KTaN2 (Pbca): calculated and measured properties

### Band gap
| source | value | notes |
|---|---|---|
| DFT (r2SCAN) | 3.08 eV | calculated |
| hybrid DFT (HSE06) | 3.75 eV | calculated |
| expt. | 2.5 eV | powder, diffuse reflectance |